First-principles data

At the hybrid DFT (HSE06) level, Ge3SeTe2 in P3m1 (+2.4% (0001) biaxial strain, out-of-plane dimension fixed) shows a computed energy band gap of 0.96 eV. At the DD-r2SCANH level, NbOClBr2 in C2 shows a computed energy band gap of 3.95 eV. According to DFT (r2SCAN), the zirconium titanium germanide ZrTiGe2 in P2/m has a computed energy band gap of 0.00 eV. According to hybrid DFT (HSE06), the silver thallium selenide AgTlSe in Pnma (biaxially strained by -2.4% in the (010) plane) has a computed energy band gap of 0.97 eV. According to hybrid DFT (HSE06), MoPt2-type VNi2 (biaxially strained by -1.6% in the (001) plane) has a computed energy band gap of 0.00 eV. In the lab, TeO3 (R-3c) shows a band gap of 3.25 eV (VF3-type rhombohedral (phase I, beta-TeO3), powder). At the WC level, beta-tellurium trioxide shows a computed energy band gap of 1.49 eV. According to GW (G₀W₀@r2SCAN), the potassium rubidium niobium oxide KRb2Nb3O9 in P3m1 has a computed energy band gap of 3.98 eV. At the HISS level, alpha-TiAu (under uniaxial strain of +2.4% in the [001] direction) shows a computed energy band gap of 0.00 eV. At the HISS level, Cu4Ni2Sn3Sb3 in R32 shows a computed energy band gap of 0.00 eV. According to DFT (r2SCAN), the lead magnesium tin sulfide Pb2MgSn2S5 in R-3m (keeping the Pb2CdSn2S5 lattice) has a computed energy band gap of 0.30 eV. At the AK13 level, Ca2SnGeSe4 in P2/m (-2.25% (001) biaxial strain, out-of-plane dimension fixed) shows a computed energy band gap of 1.82 eV. At the hybrid DFT (HSE06) level, Ga3PAs2 in Pmm2 shows a computed energy band gap of 1.77 eV. At the DFT (PBEsol) level, Mg5Cu in P-62m shows a computed energy band gap of 0.00 eV. According to DD-PBE0, the rubidium sodium sulfide RbNaS in P4/nmm has a computed energy band gap of 4.22 eV. Experimentally, unstrained YSi2 (phase not stated) has a band gap of 0 eV (metallic, no gap). According to hybrid DFT (HSE06), AlB2-type yttrium disilicide (+1.6% strain along [0001], no Poisson relaxation) has a computed energy band gap of 0.00 eV. At the hybrid DFT (HSE06) level, CaZnSbH in R-3m shows a computed energy band gap of 1.05 eV. When V2AlC (MAX phase, P63/mmc) is measured, the band gap is 0 eV (a metal, no gap). According to SCAN, vanadium aluminum carbide (V2AlC) in R3m has a computed energy band gap of 0.00 eV. According to DD-r2SCANH, Au2Al2Se3Te in C2 (external pressure of 2 GPa) has a computed energy band gap of 2.23 eV. At the TM level, La2SH4 in R-3m (keeping the Ac2SH4 lattice) shows a computed energy band gap of 2.20 eV. At the GW (G₀W₀@PBEsol) level, YAuSe2 in C2/m shows a computed energy band gap of 2.37 eV. According to hybrid DFT (HSE06), FeRh2In intermetallic in P4/mmm has a computed energy band gap of 0.00 eV. According to r2SCAN50, Zn5S2Se2Te in R3m has a computed energy band gap of 3.70 eV. In the lab, AlN (F-43m) shows a band gap of 5.34 eV (zinc blende, indirect). According to QSGW, aluminum nitride (AlN) in F-43m has a computed energy band gap of 5.75 eV. Experimentally, unstrained Mn2AlB2 (Cmmm) has a band gap of 0 eV (metallic, no gap). According to PBEsol+DMFT, manganese aluminum boride MAB phase (under uniaxial strain of +1% in the [100] direction) has a computed energy band gap of 0.00 eV. According to hybrid DFT (HSE06), WTiSn2S8 in C2/m has a computed energy band gap of 0.00 eV. According to DFT (r2SCAN), Sc6CoNi3Zn2 intermetallic in I4mm (+1.6% (001) biaxial strain, out-of-plane dimension fixed) has a computed energy band gap of 0.00 eV. At the PBE0 level, double perovskite MgLa2GeO6 (external pressure of 15 GPa) shows a computed energy band gap of 6.75 eV. According to hybrid DFT (HSE06), CaYCu2Ga4 in Amm2 has a computed energy band gap of 0.00 eV. According to hybrid DFT (HSE06), CuAgWS4 in I222 has a computed energy band gap of 2.29 eV. At the hybrid DFT (HSE06) level, VMo intermetallic in Pm-3m (1/1 superlattice) shows a computed energy band gap of 0.00 eV. At the hybrid DFT (HSE06) level, YTeF in C2/m shows a computed energy band gap of 1.10 eV. When unstrained Bi2S3 (orthorhombic, Pnma) is measured, the band gap is 1.3 eV. At the hybrid DFT (HSE06) level, bismuth trisulfide (Bi2S3) in P21/m (keeping the Bi2Se3 lattice) shows a computed energy band gap of 1.76 eV.